Computed values

We ran DFT (PBEsol) on potassium perruthenate (KRuO₄) in I4₁/a, tetragonal (+4.5% isotropic strain within the (110) plane) (remark: doubtful: the average over energy may be far from the value at the Fermi level itself, and can even change the other way) and found that its D(E) averaged from about 0.4 eV below to about 0.4 eV above E_F is 0.542 states/eV per atom and its spin polarisation in the vicinity of the Fermi level is 56.16 %.
We ran DFT (r2SCAN) on Ti₂WMoC₄ in C2/m, monoclinic (+2% isotropic strain within the (001) plane) and found that its D(E) averaged from about 0.2 eV below to about 0.2 eV above E_F is 0.314 states/eV per atom, its elastic strain energy is 16.77 meV atom⁻¹ and its mean in-plane normal stress in the tension-positive convention is 12.84 GPa.
When CuCo₇ in P4/mmm, tetragonal is calculated with DFT-LDA, the total magnetic moment per atom is 1.38 μ_B/atom.
We ran DFT (PBEsol) on ruthenium metal (Ru) and found that its D(E) averaged from about 0.2 eV below to about 0.2 eV above E_F is 0.768 states/eV per atom and its mean Fermi speed is 6.998 10⁵ m/s.
Experiment gives unstrained GeBi2Te4 (R-3m) a highest zone-centre phonon of 159.8 cm⁻¹ (single crystal, 4 K, Raman scattering). When GeBi2Te4 in R-3m (-2% biaxial strain in the (0001) plane) is calculated with rVV10 (remark: without LO-TO splitting), the highest Γ-point phonon frequency is 146 1/cm.
When NaLaZr₂O₆ in Cm, monoclinic is calculated with DFT (r2SCAN) (remark: doubtful), the CBM effective mass is 0.75 m_e.
We ran DFT (PBE) on zinc silicon nitride (ZnSiN₂) in P3m1, trigonal (+0.75% isotropic strain within the (0001) plane) (remark: without LO-TO splitting) and found that its highest Γ-point phonon frequency is 977 1/cm.
When monoclinic GaAlO3 in C2/m (-3% biaxial strain in the (001) plane) is calculated with PET-OMat-S (machine-learned potential), the elastic strain energy is 21.77 meV atom⁻¹ and the mean in-plane normal stress in the tension-positive convention is -11.22 GPa.
We ran PBE+D3(BJ) on CuBiSe₂ in Pmmn, orthorhombic (+1.6% isotropic strain within the (010) plane) and found that its average volume per atom is 23.3 Å³/atom.
We ran DFT (PBEsol) on Zr₅CN₄ in R3̄m, rhombohedral (+0.8% isotropic strain within the (101̄0) plane) and found that its ε_⊥ (normal to the (101̄0) plane) is -0.599 %.
Measurements on PtAl2 (Fm-3m) find a volume of 17.20 Å³/atom (diffraction). When fluorite-type platinum dialuminide in Fm3̄m, cubic is calculated with WC, the average volume per atom is 17.4 Å³/atom.
We ran PET-OMAD-S (machine-learned potential) on nickel disilicide (NiSi₂) in Fm3̄m, cubic (uniaxially strained by -2% along [111]) and found that its elastic strain energy is 2.769 meV atom⁻¹ and its tension-positive uniaxial stress is -3.316 GPa.
We ran PET-OMat-S (machine-learned potential) on Sc₄GeAlC₂ in P6̄m2, hexagonal and found that its average volume per atom is 17.3 Å³/atom.
When WMo₃C₄ in P6₃/mmc, hexagonal (-2.4% isotropic strain within the (0001) plane) is calculated with DFT (r2SCAN), the ε_⊥ (normal to the (0001) plane) is 1.323 %.
When Rb₄CrS₄ in P4̄3m, cubic is calculated with DFT (PBEsol), the total magnetic moment per atom is 0.22 μ_B/atom.
We ran DFT (PBEsol) on Hf₃ZrO₈ in I4̄2m, tetragonal (uniaxially strained by -1% along [001]) and found that its average lateral strain is 0.113 %.
When α-titanium is calculated with DFT (PBEsol), the lowest ω_opt(Γ) (< 0 if imaginary) is 127.9 1/cm.
When cubic MgTi₂O₄ (at p = 10 GPa) is calculated with DFT-LDA, the D(E) averaged from about 0.4 eV below to about 0.4 eV above E_F is 0.518 states/eV per atom.
When Co₂Mn in I4/mcm, tetragonal is calculated with DFT (PBEsol), the D(E) averaged from about 0.2 eV below to about 0.2 eV above E_F is 1.130 states/eV per atom, the spin polarisation in the vicinity of the Fermi level is 8.93 % and the largest on-site spin moment is 1.179 μ_B.
We ran DFT-LDA on Cd2ZnF6 in P-3m1 and found that its bulk modulus B is 134 GPa.
We ran GFN1-xTB (tight binding) on InGaN2 in P3m1 (+2% biaxial strain in the (0001) plane, other dimensions held) (remark: without LO-TO splitting) and found that its highest Γ-point phonon frequency is 444 1/cm.
When MgZn₂Te₃ in P3m1, trigonal is calculated with DFT (PBEsol), the ΔH_f is -0.52 eV/atom.
When CdHgSTe in P3m1 (+2% biaxial strain in the (0001) plane) is calculated with PW91, the lowest ω_opt(Γ) (< 0 if imaginary) is 23.17 1/cm.
When α-lithium nitride is calculated with AM05, the harmonic average of the effective mass of holes over crystal directions is 1.367 m_e.
We ran hybrid DFT (HSE06) on PbSrHf2O6 in P-6m2 (on the lattice of PbSrPt2O6) and found that its computed energy gap is 3.91 eV.
We ran DFT (PBEsol) on a 2D sheet of PtSeTe and found that its mean NN distance is 2.578 Å, its thickness t measured between outermost atomic centres is 2.671 Å, its cell length a is 3.838 Å and its average nearest-neighbor distance at the 6-coordinate Pt site is 2.587 Å.
We ran DFT-LDA on InGaS₂ in P6̄m2, hexagonal (+4.5% isotropic strain within the (0001) plane) and found that its elastic strain energy is 30.42 meV atom⁻¹ and its mean in-plane normal stress in the tension-positive convention is 4.475 GPa.
We ran DFT (PBEsol) on a 2D sheet of Bi₃Sb₃SeS₂Te₆ (-1.6% in-plane biaxial strain) (remark: doubtful) and found that its electron affinity χ is 3.93 eV.
Measurements on SnSe (Pnma) find a transverse speed of sound of 1250 m/s (ultrasonic pulse echo) and a Debye temperature of 142 K (single crystal, 300 K, from elastic constants, from sound velocities along b, ultrasonic pulse-echo). Measurements on SnSe (α, Pnma) find a longitudinal speed of sound of 2717 m/s. When rock salt tin(II) selenide in Fm3̄m, cubic is calculated with DFT (PBE), the speed of sound (longitudinal, polycrystalline) is 3.862 km s⁻¹, the transverse acoustic velocity v_T in polycrystalline form is 2.238 km s⁻¹ and the Debye temperature (elastic) is 244.2 K.
When GaBP₂ in R3m, rhombohedral is calculated with GW (G0W0 from PBE), the computed lowest direct band-gap energy E_dir is 2.030 eV.
We ran DFT (r2SCAN) on PbSi₇ in I4̄2m, tetragonal and found that its average volume per atom is 22.0 Å³/atom.
We ran PBE+D3(BJ) on TaSSe in P6₃mc, hexagonal and found that its cell length a is 3.361 Å, its lattice parameter c is 12.08 Å, its ρ_calc is 8.205 g/cm^3 and its mean NN distance is 2.508 Å.